Computed values

Sn₆GeO₈ [F4̄3m, no. 216]
functional: HSE
calculated smallest valence-to-conduction band separation at the same k-point: 2.62 eV

ScTa2O6 [P21/c], no spin
functional: r2SCAN+rVV10
volumetric mass density: 7.89 g/cc
cohesion energy: 7.49 eV per atom
D(EF): 0.436 per eV per atom

Ta₈Ru (301) [I4/mmm, no. 139]
functional: r2SCAN+rVV10
work function: 4.81 eV

K₃Ta₂O₇ [I4/mmm, no. 139]
functional: r²SCAN
remark: the magnetic order is undecided
max. atomic moment: 0.39 μ_B
saturation magnetic polarisation Js: 0.07 T
magnitude of the spin polarization at the Fermi level: 96 %
magnetic energy difference ΔE = E_other − EFM (lowest-energy other order): 0.0 meV per magnetic atom

ScNiB₂ [Pnma, no. 62]
functional: r²SCAN
average volume per atom: 10.3 Å^3/atom

PtGeTe [P2₁3, no. 198]
functional: r2SCAN+rVV10
γ_(001) for the most stable termination: 0.732 J/m2

CdCl2 [R-3m]
functional: a hybrid's calculation of manganese's light (HSE06 ΔSCF on r2SCAN+U's structure, scaled to measurement)
Eem(Mn²⁺): 1.886 eV

barium tritelluride [P4̄2₁m, no. 113]
functional: the study of doping limits (r2SCAN, against HSE06's band edges)
upper limit of the Fermi level under n-type doping, measured down from the CBM: 0.335 eV
lowest Fermi level attainable by p-type doping, referenced to the VBM: -0.01 eV

Sc₃GaO₆ (213̄4) [R3̄, no. 148]
functional: G0W0 from r2SCAN, with the vacuum from r2SCAN
depth of the G0W0 conduction band minimum below the vacuum level at the most stable surface: 0.49 eV
IP (G0W0, most stable surface): 7.59 eV

Cr₃Ge [Pm3̄n, no. 223]
functional: r²SCAN
mean formation energy of a set of vacancies: 1.09 eV

low tridymite (silica) [Cc, no. 9], Fᵢ
functional: r²SCAN
relaxation volume of one F interstitial: 18.7 Å3
change in total cell magnetisation on addition of one fluorine atom: 1 μ_B

Rb₂KYF₆ [P2₁/c, no. 14]
functional: an estimate of Ce³⁺'s light (r2SCAN+U ΔSCF and a learned potential's force constants, scaled to measurement)
estimated Ce³⁺ 5d→4f emission energy: 3.56 eV

Sr₃In₂(PO₄)₄ (010) [P2₁/c, no. 14]
functional: r²SCAN
surface formation energy: 0.73 J/m2

C14 NbFe₂
functional: r²SCAN
heat of formation: -0.02 eV per atom
expt.: formation enthalpy -14.7 kcal/mol, or -0.212 eV/atom (298 K)

Ti₂NiSi₂ [P4/mbm, no. 127]
functional: r²SCAN
heat of formation: -0.76 eV per atom

As₈Se₃ [R3̄m, no. 166]
functional: r2SCAN+D4
calculated bandgap energy: 0.00 eV

beta-tantalum (101) [P4₂/mnm, no. 136]
functional: r²SCAN
surface formation energy: 2.72 J/m2
expt.: Ta (Im-3m): mean surface energy 2.5 J/m² (solid-vapor, at the melting point)

Hf₃₆Sn₁₈SbP₁₇ [P3̄m1, no. 164]
functional: r²SCAN
average volume per atom: 20.7 Å^3/atom

alpha-sodium thioantimonate
functional: r2SCAN+rVV10
net magnetization: 0.00 μ_B/atom

jervisite (NaScSi₂O₆)
functional: an optimally tuned hybrid
calculated bandgap energy: 8.94 eV

Rh₃Pd₂ [R3̄m, no. 166]
functional: r2SCAN+rVV10
average volume per atom: 14.0 Å^3/atom

beta-CdP2 [P43212]
functional: GGA-PBEsol
mean specific surface energy of the Wulff polyhedron: 0.62 J/m2
fraction of the Wulff shape covered by the predominant {hkl} family: 34 %
degree of flatness of the equilibrium particle shape: 1.24
elongation of the equilibrium crystal shape: 1
degree of sphericity of the equilibrium crystal habit: 0.92
5 nm particle formation energy: -0.010 eV per atom

Bi₂Au₄O₅ [Pnna, no. 52]
functional: B3LYP
average volume per atom: 18.8 Å^3/atom

K₂SnP₂ [Ibam, no. 72], Cdᵢ
functional: the study of a defect in DD-RSH-CAM (with r2SCAN+rVV10's lattice and size correction)
EC − ED (DD-RSH-CAM): 0.81 eV
DD-RSH-CAM energy separation between the deepest defect level and the nearer of the VBM and CBM: 1.23 eV